| Crystal | Symmetry | System | Functional | Calculated minimum vertical band gap [eV] | lab value |
|---|---|---|---|---|---|
| In$_{2}$O$_{3}$ | #12 | (100)-oriented surface, 5.8 Å film | HSE06@PBE | 2.086 | bulk In2O3 (bixbyite, Ia-3): optical gap 3.71 eV |
| AlIn$_{2}$P$_{3}$ | #44 | (010)-oriented surface, 18.2 Å film | PBE+D3(BJ) | 1.563 | - |
| Sn2Ge3S2Te3 | Cm | - | HSE06@PBE | 0.413 | - |
| AlKF$_{4}$ | #119 | (100)-oriented surface, 14.6 Å film | HSE06@PBE | 8.343 | - |
| SnSrS$_{3}$ | #62 | - | PBE0@PBE | 2.452 | - |
| InSbSeTe2 | R3m | sheet, 1 layer | GGA-PBEsol | 0.607 | - |
| CuPt-ordered In$_{2}$AsSb | - | (11$\bar{2}$0)-oriented surface, 4.5 Å film | HSE06 | 2.114 | InAs0.50Sb0.50 (alloy, zinc blende, F-43m): band gap 0.11 eV (film, 5 K, magneto-infrared transmission) |
| Ge$_{2}$NBr | #31 | two-dimensional structure, 2 layers | LDA | 1.092 | - |
| CdPbSSe | #156 | - | HSE06@PBE | 1.347 | - |
| H$_{4}$MgCdO$_{4}$ | #12 | - | r2SCAN+D4 | 3.622 | - |
| AlN | - | (10$\bar{1}$0)-oriented surface, 16.3 Å film | r²SCAN | 3.388 | bulk AlN (P63mc): band gap 6.0 eV (direct) |
| MgO | - | (110)-oriented surface, 14.9 Å film | HSE06@PBE | 3.733 | bulk MgO (Fm-3m): band gap 7.8 eV (direct) |
| ZnCd$_{3}$Se$_{2}$Te$_{2}$ | #8 | (010)-oriented surface, 6.6 Å film | rSCAN | 1.830 | - |
| TiZrO$_{4}$ | #119 | (100)-oriented surface, 9.7 Å film | HSE06 | 4.230 | bulk TiZrO4 (alloy, Pbcn): band gap 3.65 eV (diffuse reflectance at room temperature) |
| Ge2AsP | Cm | sheet, 2 layers | PBE0@PBE | 2.134 | - |
| rock salt BaO | #225 | (110)-oriented surface, 6.0 Å film | GGA-PBE | 0.825 | bulk BaO (NaCl type, Fm-3m): smallest direct gap 3.98 eV (single crystal, 2 K, direct gap at X point) |
| tetragonal InAgS$_{2}$ | - | (110)-oriented surface, 6.3 Å film | LDA | 1.510 | bulk InAgS2 (chalcopyrite, I-42d): band gap 1.9 eV (298 K, low-temperature form) |
| AlLiO$_{2}$ | #92 | (001)-oriented surface, 14.1 Å film | PBE0@PBE | 6.360 | - |
| AlInN$_{2}$ | #122 | - | PBE+rVV10L | 1.376 | Al0.5In0.5N (alloy, wurtzite, P63mc): optical gap 2.56 eV (film, sputtered on sapphire, degenerate n-type 10^20-10^21 cm-3, Burstein-Moss shifted) |
| RuPbO$_{4}$ | #113 | (100)-oriented surface, 4.7 Å film | GGA-PBE | 0.308 | - |
| PdCs$_{2}$I$_{6}$ | #139 | (100)-oriented surface, 13.8 Å film | HSE06@PBE | 1.467 | - |
| SiGe | Imm2 | (110) surface, 10.3 Å film, hydrogen-capped | LDA | 1.355 | - |
| PdPtTe4O10 | P-1 | sheet, 2 layers | LDA | 0.281 | - |
| ZnO | - | - | HSE06 | 2.409 | band gap 3.3 eV (298 K) |
| Y$_{2}$O$_{3}$ | #167 | (0001)-oriented surface, 5.1 Å film | HSE06@PBE | 3.847 | bulk Y2O3 (cubic, Ia-3): band gap 5.6 eV |
| ReSTe | #216 | - | HSE06 | 1.147 | - |
| chalcostibite CuSbS$_{2}$ | - | (100)-oriented surface, 9.2 Å film | GGA-PBE | 0.377 | bulk CuSbS2 (orthorhombic chalcostibite, Pnma): smallest direct gap 1.41 eV (powder, UV-VIS-NIR diffuse reflectance) |
| GaAlNP | P3m1 | (11-20) surface, 5.3 Å film | PBE+D4 | 1.272 | - |
| GaAlS3 | C2/m | - | HSE06@PBE | 1.839 | - |
| rock-salt LiCl | Fm-3m | (110) surface, 19.7 Å film | HSE06@PBE | 6.398 | bulk LiCl (rock-salt, Fm-3m): band gap 9.5 eV (approximate) |
| BaCO$_{3}$ | #12 | (100)-oriented surface, 10.1 Å film | GGA-PBE | 3.849 | - |
| AlBN$_{2}$ | #8 | - | HSE06@PBE | 4.161 | - |